Calculated properties

* Sr2CuGaO3S (P4/nmm, no. 129): DFT-HSE06 volume per atom 15 Å³ per atom
* Ta-Ag compound Ta3Ag (Cmmm, no. 65), external pressure of 8 GPa: DFT-HSE06 N(E) within ~0.2 eV of EF 0.605 states/eV per atom, mean Fermi speed 4.943 10⁵ m/s, G_Hill 61.42 GPa, VRH-averaged elastic modulus E 167.5 GPa, Voigt-Reuss-Hill Poisson ratio ν_VRH 0.363, isotropic aggregate VP 4.258 km/s
* TiTaPt2AlCu3 (Pmm2, no. 25): OFR2 N(E) within ~0.2 eV of EF 0.613 states/eV per atom
* Pt2Al (Pnma), +1% biaxial strain in the (100) plane: MEAM (force field) volume per atom 15 Å³ per atom
* YUO4 (P4/mmm): MGGAC magnetization M 0.2 μB/atom
* silver copper chloride (Ag3CuCl8) (R-3m, no. 166): PET-MAD-S 1.6 (machine-learned potential) min. optical phonon freq. at Γ (imag. as negative) -55.16 cm-1
* MoSiC2 (P-4m2), at 7.5 GPa: DFT (LDA) computed energy gap 0.0 eV
* InAl3Sb2As2 (R3m, no. 160): PBEsol0 volume per atom 27 Å³ per atom
* Rh-Co compound Rh2Co (C2/m, no. 12), uniaxial ε_[010] = +1.5%, ε⊥ = 0: DFT-PBEsol (remark: doubtful) magnetization M 0.8 μB/atom
* alpha-cristobalite silicon(IV) oxide (P4_12_12, no. 92), +3% [001]/[110] shear strain: DFT-r2SCAN hole eff. mass (directional harmonic avg.) 1.876 mₑ, strain energy 3.106 meV atom⁻¹, τ 2.274 GPa
* barium gold nickel antimonide (Ba2AuNiSb2) (P-6m2, no. 187): DFT-HSE06 bulk modulus B0 52 GPa
* Cr-Pt compound CrPt5 (P4/mmm, no. 123): PBEsol+DMFT max. long-lived d moment (PM state) 1.144 μB, largest instantaneous d-shell moment m_inst 2.376 μB, m*/m_band 1.389
* carbon dioxide (Cmce, no. 64): rVV10 volume per atom 14 Å³ per atom; vs experimental value: CO2 (Pa-3): volume 14.82 Å³/atom (150 K, diffraction)
* As2SSe2 (R-3m): r²SCAN+D3(BJ) electron band mass 0.15 mₑ
* Bi4GeSe3 (P2/c, no. 13): DFT-r2SCAN N(E) within ~0.4 eV of EF 0.472 states/eV per atom
* Ga2Al3AsSb4 (Cm, no. 8), -1% [010] uniaxial strain: HLE17 computed energy gap 0.6 eV
* hafnium trisulphide (P2_1/m, no. 11), uniaxial ε_[100] = +3%, ε⊥ = 0: HSE06+D3 electron band mass 0.59 mₑ
* BaSr2CdSb2O (I4mm, no. 107): DFT-PBEsol volume per atom 29 Å³ per atom
* Ta-Sn compound TaSn (P6_3/mmc, no. 194): vdW-DF-cx N(E) within ~0.2 eV of EF 1.120 states/eV per atom
* Pt-Pd-Fe compound Pt4PdFe7 (P-1, no. 2): DFT-r2SCAN magnetization M 1.9 μB/atom
* Y-Pt-Mn compound YPtMn (Pmma, no. 51): WC (remark: not the ground state; doubtful: it includes the strain energy of another functional's geometry) heat of formation -0.4 eV atom⁻¹
* Fe-Pt compound Fe2Pt (P-3m1, no. 164), external pressure of 10 GPa: r²SCAN-L volume per atom 13 Å³ per atom
* Fe-Co-Pd-Ni compound Fe5CoPd2Ni2 (P4/mmm, no. 123), biaxially strained by +2% in the (001) plane: DFT-r2SCAN magnetization M 2.0 μB/atom
* Ag-Ni compound Ag2Ni (P-3m1, no. 164): DFT-PBEsol computed energy gap 0.0 eV